{"compound": "stishovite (SiO2)", "space_group": "P42/mnm", "lab value": "shear modulus = 220.3 GPa (single crystal, Hill average of measured single-crystal constants), Young's modulus = 531 GPa (ultrasonic sound velocities), Poisson's ratio = 0.217 (single crystal, Hill average of measured single-crystal constants), longitudinal speed of sound = 11.92 km/s (stishovite, 300 K), transverse speed of sound = 7.36 km/s (stishovite, 298 K, isotropic average from elastic moduli)", "method": "PET-OMAD-S (machine-learned potential)", "G_VRH [GPa]": 203.4, "Hill-averaged Young's modulus [GPa]": 491.7, "total energy with respect to the P3121 structure [meV/atom]": 60.07, "VRH Poisson's ratio": 0.208, "polycrystalline longitudinal sound velocity [km/s]": 11.43, "polycrystalline shear wave velocity [km/s]": 6.935}
{"compound": "YTaO4", "space_group": "I41/amd, tetragonal", "method": "mBJ", "hole conductivity effective mass (directional harmonic mean) [m_e]": 2.463}